Computed values

| formula | space group | system | functional | volume [Å³ per atom] | experiment |
|---|---|---|---|---|---|
| hexagonal AlB5N6 | No. 189 | under an applied pressure of 0.5 GPa | PET-OMat-S+D3(BJ) (machine-learned potential) | 9.3 | - |
| La2ScAlO6 | R-3 | - | PBEsol | 12.0 | - |
| rhombohedral tetratantalum hafnium pentacarbide | No. 166 | (0001) in-plane biaxial strain of +0.5% | PET-OMAD-S (machine-learned potential) | 11.2 | - |
| tetragonal HfTaC2 | No. 123 | - | PBEsol | 11.5 | - |
| tetragonal HgZn2Sn3P6 | No. 115 | (110) in-plane biaxial strain of +1% | PBE | 24.5 | - |
| orthorhombic HfZr2GeO8 | No. 25 | - | MACE-MPA-0 (machine-learned potential) | 11.3 | - |
| C-type gadolinium oxide | - | - | rigid-ion Morse (force field) | 15.8 | volume = 15.80 Å³/atom (293 K, diffraction) |
| γ-titanium aluminide | No. 123 | [100] axis strained uniaxially by +1% | PBE | 16.3 | - |